Computed values

- lanthanum metaborate (LaB3O6) (space group P2_1, No. 4): DFT-r2SCAN shear modulus 118 GPa, Young's modulus 284 GPa
- La4Y7Mg7Cu2 (space group P4mm, No. 99): DFT-r2SCAN formation energy -0.10 eV/atom
- TlMoCl4 (space group C2/c, No. 15): r2SCAN+rVV10 volume 24.6 Å³/atom
- NaMn(OH)4 (space group P-1): r2SCAN+rVV10 largest atomic moment 3.28 μB, magnetisation 0.00 T, lead of parallel spins over the best other order -4 meV per magnetic atom
- Cr2AlC MAX phase (space group P63/mmc): r2SCAN+rVV10 magnetic moment 0.00 μB/atom
- CaTiNi2Sb2 (space group P-4m2, No. 115): DFT-PBE calculated least direct gap 0.85 eV
- Cu3TaTe2Se2 (space group Cmm2, No. 35): DFT-HSE06 calculated band gap 1.83 eV
- MnSeO3 (space group P-31m), double counting: following, kelvin: 600: PBEsol+DMFT at 600 K, paramagnetic gap of the paramagnet by DMFT 4.5 eV, paramagnet's largest lasting local moment along one axis by DMFT 4.8 μB, largest instantaneous local moment along one axis by DMFT 4.85 μB
- MnO (space group R3m): r2SCAN+U largest atomic moment 4.01 μB, magnetisation 0.00 T, lead of parallel spins over the best other order -150.2 meV per magnetic atom [experiment: MnO (phase not stated): ordered moment = 4.58 μB (for Mn, type-II antiferromagnetic phase)]
- titanium nitride (TiN): DFT-r2SCAN bulk modulus 298 GPa [experiment: bulk modulus = 318 GPa (rock-salt)]
- Mg4CoO5 (space group I4/m, No. 87), pair: Co Mg: a learned potential cost of the cheapest exchange of two atoms by a learned potential, in cells that it relaxed and DFT didn't 0.00 eV, height of the lowest other order in the smallest cells, or in any if it lies clearly below the crystal, by a learned potential, in cells that it relaxed and DFT didn't 0.0 meV per atom
- KAg2BS3 (space group P-1): r2SCAN+rVV10 formation energy -0.55 eV/atom
- Y2Fe8Co9 (space group P6/mmm, No. 191): DFT-r2SCAN formation energy -0.06 eV/atom
- V6NiSb (space group Pm-3, No. 200): DFT-r2SCAN formation energy -0.12 eV/atom
- TiCrP (space group Pnma, No. 62): DFT-r2SCAN volume 13.3 Å³/atom [experiment: TiCrP (P-62m): volume = 12.96 Å³/atom (diffraction)]
- Ba11Gd4O17 (space group P-1, No. 2): DFT-r2SCAN density 6.21 g/cm³, energy above competing phases 87 meV/atom, cohesive energy 5.70 eV/atom
- La2MgBi4 (space group P-4m2, No. 115): DFT-r2SCAN bulk modulus 47 GPa
- CN2S2Cl2 (space group Cmcm): r2SCAN+D4 magnetic moment 0.00 μB/atom
- YMn2B2 (space group I4/mmm, No. 139): DFT-r2SCAN largest atomic moment 2.94 μB, magnetisation 0.00 T, size of the spin polarisation at Fermi level 0.0 %, lead of parallel spins over the best other order -69.2 meV per magnetic atom
- BaRhPt3Au (space group P-6m2, No. 187): DFT-r2SCAN density 14.50 g/cm³, cohesive energy 5.11 eV/atom, states at Fermi level 0.61 per eV per atom
- cubic perovskite CsHgF3 (space group Pm-3m, No. 221): r2SCAN+rVV10 density 6.85 g/cm³, energy above competing phases -21 meV/atom, cohesive energy 3.09 eV/atom
- Pa8Ni6In (space group R-3, No. 148): DFT-r2SCAN bulk modulus 112 GPa
- KBa3CuO4 (space group I4mm, No. 107): DFT-r2SCAN volume 20.5 Å³/atom
- Rb3As7 (space group R3m, No. 160): HSEsol volume 36.5 Å³/atom [experiment: Rb3As7 (P21/c): volume = 33.38 Å³/atom (diffraction)]
- hexagonal tungsten carbide (space group P-6m2, No. 187): DFT-PBE calculated band gap 0.00 eV [experiment: band gap = 0 eV (a metal, no gap)]
- Na2MgSnSe4 (space group C2/c, No. 15): r2SCAN+rVV10 formation energy -1.09 eV/atom
- ferric oxide (Fe2O3) (space group C2/c, No. 15): r2SCAN+U density 5.01 g/cm³, energy above competing phases 88 meV/atom [experiment: Fe2O3 (α, R-3c): density = 5.24 g/cm³ (mineral)]
- LiTaOCl4 (space group I-4, No. 82): r2SCAN+rVV10 volume 20.7 Å³/atom
- TaCoC (space group Pnma, No. 62): DFT-r2SCAN density 13.64 g/cm³, energy above competing phases 301 meV/atom, cohesive energy 6.92 eV/atom, states at Fermi level 0.17 per eV per atom
- cubic platinum dibismuthide: DFT-r2SCAN magnetic moment 0.00 μB/atom
- CsTl2F7 (space group I4/mmm): DFT-r2SCAN formation energy -2.16 eV/atom
- CrVO3(OH) (space group Pm, No. 6): DFT-r2SCAN density 4.53 g/cm³, energy above competing phases 26 meV/atom, cohesive energy 5.33 eV/atom